Calculated properties

GGA-PBEsol run on SiC [Imm2], +3% biaxial strain in the (001) plane finished: volume = 11.8 Å³ per atom [measured: unstrained SiC (24-layer polytype, R3m): volume = 10.37 Å³/atom (diffraction)]
GGA-PBEsol run on MnP-type palladium monosilicide, -3.6% (100) biaxial strain finished: volume = 14.1 Å³ per atom [measured: unstrained PdSi (Pnma): volume = 14.51 Å³/atom (diffraction)]
r2SCAN+rVV10 run on orthorhombic Ti3VNiZn [Imm2] finished: volume = 14.5 Å³ per atom
PET-OMAD-S (machine-learned potential) run on tetragonal lead titanate finished: volume = 12.6 Å³ per atom [measured: volume = 12.63 Å³/atom (diffraction)]
r²SCAN run on CdN6 [C2], -1.2% uniaxial strain along [100] finished: volume = 14.2 Å³ per atom
MACE-MPA-0 (machine-learned potential) run on La2PdIrIn4 [Amm2] finished: volume = 24.0 Å³ per atom
CHGNet 0.3.0+D3(BJ) (machine-learned potential) run on tetragonal Y2GeMoO8 [I-4] finished: volume = 12.1 Å³ per atom
optB88-vdW run on V2GaC MAX phase finished: volume = 12.0 Å³ per atom
EAM (force field) run on monoclinic TaPt5 [C2/m], -3% (001) biaxial strain finished: volume = 15.5 Å³ per atom
PET-OMat-S+D3(BJ) (machine-learned potential) run on monoclinic Bi4S4I3Cl [Cm] finished: volume = 31.2 Å³ per atom
DFT-LDA run on BaAuH3 [R3m] finished: volume = 14.7 Å³ per atom
WC run on hexagonal CdGa [P-6m2] finished: volume = 20.1 Å³ per atom
r2SCAN+D3(BJ) run on rhombohedral CNH6F [R3m], +1.5% (0001) biaxial strain finished: volume = 8.2 Å³ per atom
r²SCAN run on cubic barium oxide [F-43m] finished: volume = 26.0 Å³ per atom
GGA-PBEsol run on orthorhombic HfZr2Ti3Nb3Ga3 [Cmm2] finished: volume = 17.5 Å³ per atom
SevenNet-0 (machine-learned potential) run on orthorhombic TaWTi [Amm2] finished: volume = 16.9 Å³ per atom
GGA-PBEsol run on CdCN2 [R-3m] finished: volume = 13.1 Å³ per atom [measured: volume = 13.10 Å³/atom (diffraction)]
r2SCAN+SOC run on hexagonal LaRh2Zn3 [P6/mmm] finished: volume = 17.5 Å³ per atom
PET-MAD-S 1.6 (machine-learned potential) run on ZrRhPdAg [Pmmm] finished: volume = 16.3 Å³ per atom
HSE run on trigonal indium(I) selenide [P-3m1] finished: volume = 28.2 Å³ per atom
TPSS run on B2 LiPd, +1% (111) biaxial strain finished: volume = 13.1 Å³ per atom [measured: unstrained LiPd (Pm-3m): volume = 13.31 Å³/atom (diffraction)]
rev-vdW-DF2 run on monoclinic BSCl [P21/m] finished: volume = 18.4 Å³ per atom
r²SCAN run on monoclinic MgCdHg2Se4 [Pm] finished: volume = 28.5 Å³ per atom
HSE run on Fe2Ga2Si [C2/m] (remark: doubtful: the cells may be in different spin or electronic states, so their differences needn't come from the stated change) finished: volume = 12.7 Å³ per atom
HSE run on hcp indium [P63/mmc] finished: volume = 26.9 Å³ per atom [measured: In (I4/mmm): volume = 26.02 Å³/atom (diffraction)]
MS-PBEl run on hexagonal Mg3Ir2RhIn3 [P-62m] finished: volume = 17.5 Å³ per atom
GGA-PBEsol run on trigonal Al2TaC3 [P-3m1] finished: volume = 10.2 Å³ per atom
r2SCAN+D3(BJ) run on HfAs2O6F2 [P-3m1] finished: volume = 14.7 Å³ per atom
PET-MAD-S 1.6 (machine-learned potential) run on alpha-yttrium trialuminide finished: volume = 19.6 Å³ per atom
MACE-MPA-0 (machine-learned potential) run on pyrochlore Lu2V2O7, uniaxial strain ε = +2.4% along [110] finished: volume = 11.4 Å³ per atom
SevenNet-l3i5+D3(BJ) (machine-learned potential) run on triclinic AsOF [P-1], at 4 gigapascals finished: volume = 13.0 Å³ per atom
GGA-PBEsol run on monoclinic TlSbF4 [C2], -1% (001) biaxial strain (remark: doubtful: it relaxed to a cell whose proportions differ from the given one's by over 8%) finished: volume = 19.3 Å³ per atom [measured: unstrained TlSbF4 (P21/c): volume = 18.04 Å³/atom (diffraction)]